Simulation summary

TiNbO4 (I-4m2), (100) surface, 5.9 Å film
functional: DFT (PBEsol)
remark: doubtful
surface formation energy: 0.81 J/m2

TiWC (P3m1), (11-20) surface, 4.5 Å film
functional: DFT (PBE)
WF: 3.64 eV

Heusler TiNi2In, Hf atom occupying a Ti lattice site, dopant: Hf, 12.5%
functional: DFT (PBEsol)
near-Fermi-level density of states (DOS, window half-width ≈ 0.4 eV): 0.771 states/eV per atom

PtSeTe (P3m1), neutral Se vacancy, 27-atom cell, from the pure elements
functional: PET-OMat-S (machine-learned potential)
E_f: 1.62 eV

hcp ruthenium (P63/mmc, #194), (11-20) surface, film thickness 6.8 Å
functional: DFT (PBE)
near-Fermi-level density of states (DOS, window half-width ≈ 0.2 eV): 1.582 states/eV per atom

Pt8Ge3Si5 (Cm), neutral Pt-on-Ge antisite (site 2 of 3), 32-atom cell, from the pure elements
functional: DFT (PBEsol)
E_f: 0.75 eV

ordered Si0.375Ge0.625 (P-43m, #215)
functional: MACE-MPA-0 (machine-learned potential)
ΔHf: 0.02 eV atom⁻¹

hexagonal yttrium disilicide, neutral Si-site vacancy, Y-rich case, periodic cell with 24 atoms
functional: DFT (PBE)
remark: doubtful: it includes the strain energy of another functional's geometry
E_f: -1.57 eV

ordered Sn0.125Si0.875 (P-4m2, #115), P atom occupying a Si lattice site (site 3 of 4), sublattice concentration 1/28
functional: WC
remark: doubtful: it includes the strain energy of another functional's geometry
ΔE_sub: 0.08 eV

V6Bi3Sb (R3m, #160)
functional: DFT (PBEsol)
cell volume per atom: 18.1 Å3/atom

BN (boron nitride) (P-6m2, #187), sheet, 2 monolayers
functional: DFT-LDA
remark: doubtful
VBM depth below vacuum: 6.14 eV

YScInN3 (P3m1, #156)
functional: r2SCAN meta-GGA
unit-cell parameter a: 3.340 Å
cell parameter along the c axis: 8.019 Å

KRbHg7 (P3m1, #156)
functional: r2SCAN meta-GGA
remark: doubtful: it includes the strain energy of another functional's geometry
energy of mixing ΔE_mix (reference states: Rb2Hg7 and K2Hg7, both in space group P-3m1): 1.534 meV per atom

ordered Mo0.5W0.5Te2 (C2/m, #12)
functional: rVV10
computed bandgap: 0.76 eV

Ag2Cd (Immm), (010) surface, 8.3 Å film
functional: DFT (PBEsol)
near-Fermi-level density of states (DOS, window half-width ≈ 0.2 eV): 0.356 states/eV per atom

Hg2ZnTe3 (C2, #5), Li atom occupying a Hg lattice site, sublattice concentration 1/8
functional: DFT (PBE)
ΔE_sub: -0.77 eV

Ta3Nb2N5 (Amm2), S substituting for N (site 2 of 5), 20% S
functional: optB86b-vdW
near-Fermi-level density of states (DOS, window half-width ≈ 0.4 eV): 0.237 states/eV per atom

LiZnN (F-43m), (110) surface, 10.4 Å film
functional: PET-MAD-S 1.6 (machine-learned potential)
surface formation energy: 1.14 J/m2

MnGa4 (Im-3m, #229), neutral Ga antisite on the Mn site, 30-atom simulation cell
functional: DFT (PBEsol)
near-Fermi-level density of states (DOS, window half-width ≈ 0.4 eV): 0.424 states/eV per atom
spin polarization P close to the Fermi level: 8.12 %
cell spin magnetic moment: 1.951 μ_B
largest local magnetic moment (spin contribution): 1.012 μ_B

ScInAl2O6 (R3)
functional: DFT (PBEsol)
bulk modulus K: 186 GPa

In2Ga5As7 (P1, #1), neutral In-site vacancy (site 2 of 2), pure-element reservoirs, 28-atom supercell
functional: DFT (PBE)
E_f: 3.00 eV

monoclinic HfO2 (P21/c)
functional: r2SCAN meta-GGA
cell volume per atom: 11.4 Å3/atom
measured: volume 11.53 Å³/atom (diffraction)

HfNi, (010) film, about 15 Å thick, with Ti for the outermost Hf
functional: DFT (PBE)
near-Fermi-level density of states (DOS, window half-width ≈ 0.2 eV): 0.927 states/eV per atom

ordered Ga0.75Al0.25As (Pm, #6), Fe atom occupying a Ga lattice site (site 1 of 3), sublattice concentration 1/12
functional: DFT (PBEsol)
remark: doubtful: the moment doesn't fit the electron count, so bands are partly filled on this k-mesh
computed E_gap (HOMO-LUMO): 0.000 eV
computed maximum bandgap in the neighbourhood of the Fermi energy: 0.202 eV
measured: Ga0.75Al0.25As (alloy, F-43m): band gap 1.81 eV (film, 300 K, direct, reflectivity)